DFT results

| formula | space group | case | functional | result | experiment |
|---|---|---|---|---|---|
| Pb5Ge2Si5 | Pmm2 | in the Sn5Ge2Si5 lattice | PBE | computed energy band gap 0.0 eV | - |
| SnPS3 | C2/m | - | HSE06@PBE | computed energy band gap 1.4 eV | - |
| Pb2ZrSnO6 | Cm | - | mBJ | computed energy band gap 3.2 eV | - |
| Al2O3 | P3121 | - | MACE-MPA-0 (machine-learned potential) | mean atomic volume 13 Å3/atom | Al2O3 (R-3c): volume 8.47 Å³/atom (diffraction) |